DFT results

Formula & Space group & System & lab value & Theory & Remark & Result \\
\hline
C40 CrSi2 & P6222 & at 4.5 GPa & CrSi2 (P6422) at ambient pressure: highest zone-centre phonon = 456 cm⁻¹ (single crystal, 295 K, circularly polarised Raman) & PET-OMAD-S (machine-learned potential) & without LO-TO splitting & top zone-centre optical mode 483 cm⁻¹ \\
GaAl2N3 & P3m1 & -1% biaxial strain in the (0001) plane & GaAl2N3 (alloy, P63mc): band gap = 4.87 eV (film, optical transmittance and reflectance) & LDA & - & calculated Eg (direct) 2.812 eV \\